Simulation summary

crystal  symmetry  case  method  remark  result  lab value
hexagonal titanium selenide Ti$_2$Se  P6$_3$/mmc  fixed Zr$_2$Se cell  PBEsol  -  density of states within about 0.2 eV of the Fermi level 0.921 states/eV per atom  -
tetragonal Mo-Pt compound MoPt$_4$  I4/m  biaxially strained by -1% in the (001) plane  r2SCAN  without LO-TO splitting  top optical phonon 175 cm-1  -
scheelite-type ScVO4  I41/a  -  HSE06  -  computed smallest direct gap 3.937 eV  ScVO4 (I41/amd): optical gap = 3.49 eV (77 K, lowest band of the luminescence excitation spectrum)
Zr4SiSn  I422  -  LDA  doubtful: it includes the strain energy of another functional's geometry  energy of formation -0.61 eV/atom  -
trigonal Ir-Al compound IrAl  P3m1  -  WC  -  volume 14.4 Å³/atom  -
orthorhombic Ni-Cu-Al compound NiCuAl  Amm2  -  r2SCAN  -  lowest optical phonon at the zone centre (negative if imaginary) 71.25 cm⁻¹  -
monoclinic tin oxide Sn$_2$O$_3$  C2/m  biaxially strained by -1% in the (001) plane  r²SCAN+D3(BJ)  -  computed smallest direct gap 2.178 eV  -
CuAl2AsTe2  I-4m2  -  LDA+U  -  bulk modulus 65 GPa  -
monoclinic Sn$_2$SiGe$_3$  Cm  -  PET-MAD-S 1.6 (machine-learned potential)  -  volume 26.2 Å³/atom  -
LuZr2NbO8  I-4  -  SevenNet-0+D3(BJ) (machine-learned potential)  without LO-TO splitting  top optical phonon 752 cm-1  -
orthorhombic Zr-Nb-Al compound ZrNbAl$_6$  Cmmm  -  MACE-MPA-0 (machine-learned potential)  -  volume 16.2 Å³/atom  -
monoclinic W-Mo compound W$_3$Mo$_5$  C2  fixed Ta$_3$Mo$_5$ cell  HSEsol  -  computed band gap 0.00 eV  -
rhombohedral Pb$_4$SSe$_2$Te  R3m  4 GPa  mBEEF  -  volume 27.8 Å³/atom  -
orthorhombic magnesium cadmium oxide Mg$_3$CdO$_4$  Pmmm  -0.75% axial strain in the [100] direction  PBEsol  -  volume 10.4 Å³/atom  -
cubic tungsten zinc oxide W$_2$ZnO$_4$  Fd-3m  -  PBEsol  -  energy of formation -1.30 eV/atom  -
monoclinic ScAlB$_2$N$_4$  Pm  -  HSE06  -  computed band gap 3.58 eV  -
2H-WSe$_2$  -  strained +3.6% in shear between [11-20] and [1-100]  r²SCAN+D3(BJ)  without LO-TO splitting  top optical phonon 311 cm-1  unstrained WSe2 (P63/mmc): highest zone-centre phonon = 310 cm⁻¹ (resonant Raman scattering)
monoclinic Hf-Cu-Al compound HfCuAl$_2$  C2/m  -  r²SCAN+SOC  -  volume 15.8 Å³/atom  -
CaBO3  P1  -  DD-PBE0+SOC  -  computed band gap 7.83 eV  -
HfZrAg2  P4mm  -  LDA  -  energy of formation -0.17 eV/atom  -
cubic aluminum selenide AlSe  Fm-3m  -  rev-vdW-DF2  -  energy of formation -0.50 eV/atom  -
rhombohedral CdGa$_4$As$_4$Te  R3m  -  SOGGA  -  energy of formation -0.23 eV/atom  -
monoclinic InAl$_3$P$_2$Sb$_2$  Cm  -  GW (G0W0 from r²SCAN)  -  computed smallest direct gap 1.903 eV  -
trigonal potassium scandium selenide KScSe$_2$  P-3m1  -  r2SCAN  -  static permittivity 13.7  -
orthorhombic potassium silver bismuth arsenide K$_2$Ag$_4$BiAs  Pmm2  -  HSE06  -  bulk modulus 21 GPa  -
tetragonal lanthanum rhodium silicide LaRhSi  P4/nmm  fixed CaRhSi cell  r2SCAN  -  lowest optical phonon at the zone centre (negative if imaginary) 94.09 cm⁻¹  -
tetragonal yttrium nickel mercury germanide YNiHgGe$_2$  I-4m2  -  r2SCAN  -  energy of formation -0.32 eV/atom  -
orthorhombic lithium lead telluride Li$_2$PbTe$_3$  Imm2  -  HSE06  -  mean electron mass 0.24 m_e  -
rhombohedral Cd$_8$S$_6$SeTe  R3m  -  r2SCAN  without LO-TO splitting  top optical phonon 291 cm-1  -
tetragonal HfO$_2$  -  -  PET-OMAD-S (machine-learned potential)  -  shear modulus (Hill average) 72.84 GPa; Young's modulus (Hill average) 192.8 GPa; elastic constant C11 371.7 GPa; elastic constant C12 216.3 GPa; elastic constant C13 57.09 GPa; elastic constant C33 292.6 GPa  HfO2 (P21/c): shear modulus = 109.2 GPa (powder, sonic resonance at room temperature), Young's modulus = 283.6 GPa (powder, sonic resonance at room temperature)
orthorhombic zirconium tantalum boride ZrTaB$_4$  Immm  -  PET-MAD-S 1.6 (machine-learned potential)  -  bulk modulus 214 GPa  -
tetragonal barium calcium selenide Ba$_3$CaSe$_4$  P4/mmm  -4.5% axial strain in the [110] direction  HSE06  -  computed band gap 2.60 eV  -